Al$_2$ZnSnN$_4$ (Pm), cell parameters taken from Sc$_2$ZnSnN$_4$ by WC -> computed band gap E$_g$ 0.5 eV
Bi2In2S5O (P1) by r2SCAN+D3(BJ) -> hole effective mass m$_h$* harmonically averaged over directions 0.742 m0
RuNiGe$_2$ (P4/mmm) by MACE-MPA-0 (machine-learned potential) -> C$_{44}$ 9.83 GPa, polycrystalline Poisson's ratio ν (Hill average) 0.436, polycrystalline P-wave velocity 4.677 km/s, polycrystalline shear wave velocity 1.572 km/s, θ$_D$ from the mean sound velocity 224.0 K
Pb4SnSe2Te3 (R3m), -3% biaxial strain in the (0001) plane by PBEsol (remark: without LO-TO splitting) -> highest phonon wavenumber at q = 0 (without LO–TO splitting) 147 cm^-1
Co2NiCdN (P4/mmm) by PBEsol -> lowest Γ-point phonon frequency excluding acoustic modes (imaginary reported as negative) 147.2 cm^-1
AuNiIn (F$\bar{4}$3m), cell parameters taken from AuAgIn by HSE06 (remark: doubtful: a missing or small moment may come from starting with too little spin, or none) -> magnetic moment per atom 0.0 μB per atom
CaPt$_2$SiGe (I4mm) by HSE06 -> atomic volume 18 Å³ per atom
Ga5AlP4Sb2 (Pmm2), -0.75% biaxial strain in the (001) plane by B1WC -> computed E$_g$^dir 1.107 eV
TiPtGa (P63/mmc) by MACE-MPA-0 (machine-learned potential) -> atomic volume 15 Å³ per atom
Ru$_4$NiPd$_3$P$_4$ (P$\bar{4}$3m) by r2SCAN -> atomic volume 14 Å³ per atom
Ca$_2$CuS$_3$ (Immm) by PBEsol -> formation energy from the elements -1.4 eV/atom
WNi4 (I4/m), +2% uniaxial strain along [100], other dimensions held by CHGNet 0.3.0 (machine-learned potential) (remark: without LO-TO splitting) -> highest phonon wavenumber at q = 0 (without LO–TO splitting) 213 cm^-1
Be4Si3CN8 (C2), -2.4% uniaxial strain along [001] by r2SCAN -> elastic strain energy 7.771 meV per atom, axial stress under uniaxial loading (tensile positive) -13.07 GPa
KBe$_4$As$_3$ (P4/mmm) by GW (G0W0@HSE06) -> computed band gap E$_g$ 1.3 eV
ScPdSn (F$\bar{4}$3m) by LDA -> D(E) averaged from about 0.2 eV below to about 0.2 eV above E$_F$ 0.941 states/eV per atom, mean Fermi speed 3.324 10⁵ m/s, G$_{Hill}$ 36.25 GPa, modulus of elasticity (Hill average) 98.35 GPa, C$_{11}$ 168.1 GPa, C$_{12}$ 87.53 GPa
Sr$_2$CoAuN (P4/mmm) by PET-OMat-S (machine-learned potential) -> formation energy from the elements -0.6 eV/atom
2H delafossite AgAlO$_2$, +2.25% [1$\bar{1}$00] uniaxial strain, lateral dimensions fixed by HSE06 -> computed E$_g$^dir 4.098 eV
Mg$_2$BiSbO$_6$ (R$\bar{3}$) by PBEsol -> electron band mass 0.80 m0
TiRh$_2$Zn (Pmmm) by r2SCAN -> λ$_e$-ph 0.096, electron MFP at 300 K 24.47 nm
Cd$_3$SSe$_2$ (I$\bar{4}$m2) by PBEsol -> lowest Γ-point phonon frequency excluding acoustic modes (imaginary reported as negative) 39.57 cm^-1, average κ$_L$ at 300 K 7.741 W/mK, κ$_{lat}$ ⊥ c at 300 K 8.220 W/mK, direction-averaged lattice contribution to the thermal conductivity at 300 K with every element isotopically pure 7.971 W/mK
LuTaO$_4$ (I4$_1$/a) by SevenNet-0+D3(BJ) (machine-learned potential) (remark: without LO-TO splitting) -> highest phonon wavenumber at q = 0 (without LO–TO splitting) 792 cm^-1
NaAg3HfSe4 (P-43m) by HISS -> computed band gap E$_g$ 2.4 eV
Zn3Mg3Se5Te (P3m1) by r2SCAN+SOC -> atomic volume 26 Å³ per atom
NbVAu2 (P4/mmm) by PET-OMat-S (machine-learned potential) -> formation energy from the elements 0.0 eV/atom
CsRb$_2$WO$_3$F$_3$ (R3) by LDA -> atomic volume 18 Å³ per atom
CdRuF6 (R-3) by SevenNet-l3i5 (machine-learned potential) (remark: without LO-TO splitting) -> highest phonon wavenumber at q = 0 (without LO–TO splitting) 580 cm^-1
Rb$_2$MoOBr$_5$ (I4mm), cell parameters taken from Cs$_2$MoOBr$_5$ by HSE06 -> average nearest-neighbor distance 2.669 Å, average of the 12 shortest interatomic distances from the Rb site 3.882 Å
GeSi$_7$ (P3m1), (10$\bar{1}$0) in-plane biaxial strain of -1.5% by LDA -> atomic volume 20 Å³ per atom
TiNb2B4 (Immm) by r2SCAN -> density ρ 6.446 g/cm^3, average nearest-neighbor distance 2.039 Å, unit-cell edge length a 3.109 Å, b lattice parameter 3.281 Å, length of lattice vector c 13.99 Å, average of the 7 shortest interatomic distances from the Nb site 2.413 Å
Sn$_4$CdPbS$_2$Te$_4$ (Cm) by r2SCAN -> atomic volume 31 Å³ per atom
AlGaS$_5$ (I$\bar{4}$) by HSE06 -> formation energy from the elements -0.5 eV/atom
AuSn$_2$ (I4/mcm) by PET-OMAD-S (machine-learned potential) -> atomic volume 23 Å³ per atom [expt.: AuSn2 (Pbca): volume 23.72 Å³/atom (diffraction)]